{"compound": "gallium(III) nitride (GaN)", "system": "(0001) plane strained biaxially by +1.2%", "method": "GFN1-xTB (tight binding)", "remark": "without LO-TO splitting", "ω_max(Γ) [1/cm]": 457, "experiment": "unstrained GaN (P63mc): highest zone-centre phonon = 692 cm⁻¹ (300 K, inelastic x-ray scattering)"}
{"compound": "ZrHfGe2O8", "space_group": "I-4m2, No. 119", "method": "GGA-PBEsol", "remark": "without LO-TO splitting", "ω_max(Γ) [1/cm]": 887}
{"compound": "AlScMgO4", "space_group": "R3m, No. 160", "system": "at a pressure of 4 GPa", "method": "PET-OMAD-S (machine-learned potential)", "remark": "without LO-TO splitting", "ω_max(Γ) [1/cm]": 728, "experiment": "AlScMgO4 (alloy, R-3m) at ambient pressure: highest zone-centre phonon = 840 cm⁻¹ (polarised Raman scattering)"}
{"compound": "Ge7C", "space_group": "P3m1, No. 156", "method": "GFN1-xTB (tight binding)", "remark": "without LO-TO splitting", "ω_max(Γ) [1/cm]": 510}
{"compound": "silver aluminum oxide (AgAlO2)", "space_group": "R-3m, No. 166", "method": "GGA-PBEsol", "remark": "without LO-TO splitting", "ω_max(Γ) [1/cm]": 603, "experiment": "highest zone-centre phonon = 711 cm⁻¹ (3-layer polytype, powder, Raman)"}
{"compound": "fluorite-type cobalt disilicide", "space_group": "Fm-3m, No. 225", "method": "r²SCAN", "remark": "without LO-TO splitting", "ω_max(Γ) [1/cm]": 348}
{"compound": "tin(II) sulfide (SnS)", "system": "nanosheet, biaxial in-plane strain ε = -1.5%", "method": "LDA", "remark": "without LO-TO splitting", "ω_max(Γ) [1/cm]": 299}
{"compound": "WC-type niobium mononitride", "method": "LDA", "remark": "without LO-TO splitting", "ω_max(Γ) [1/cm]": 560}
{"compound": "ZrFe2SrO6", "space_group": "R32, No. 155", "method": "CHGNet 0.3.0 (machine-learned potential)", "remark": "without LO-TO splitting", "ω_max(Γ) [1/cm]": 584}
{"compound": "Na5Cl4Br", "space_group": "I4/mmm, No. 139", "method": "PET-OMat-S (machine-learned potential)", "remark": "without LO-TO splitting", "ω_max(Γ) [1/cm]": 220}
{"compound": "PrB6", "space_group": "Pm-3m", "method": "GGA-PBEsol", "remark": "not the ground state; without LO-TO splitting", "ω_max(Γ) [1/cm]": 1323}
{"compound": "cubic titanium dihydride", "system": "ε_[111] = -1.2%, uniaxial", "method": "PET-MAD-S 1.6 (machine-learned potential)", "remark": "without LO-TO splitting", "ω_max(Γ) [1/cm]": 1349}
{"compound": "InScY6N8", "space_group": "C2/m, No. 12", "method": "SevenNet-0 (machine-learned potential)", "remark": "without LO-TO splitting", "ω_max(Γ) [1/cm]": 546}
{"compound": "SnIn2Au9", "space_group": "P-3m1, No. 164", "method": "PET-OMat-S (machine-learned potential)", "remark": "without LO-TO splitting", "ω_max(Γ) [1/cm]": 119}
{"compound": "ScPb2TaO6", "space_group": "Amm2", "system": "-0.5% uniaxial strain along [001]", "method": "GGA-PBEsol", "remark": "without LO-TO splitting", "ω_max(Γ) [1/cm]": 740, "experiment": "unstrained ScPb2TaO6 (Fm-3m): highest zone-centre phonon = 823 cm⁻¹ (single crystal, Raman scattering)"}
{"compound": "GaIn2PAs2", "space_group": "Cm, No. 8", "system": "(001) plane strained biaxially by -1%", "method": "GGA-PBEsol", "remark": "without LO-TO splitting", "ω_max(Γ) [1/cm]": 348}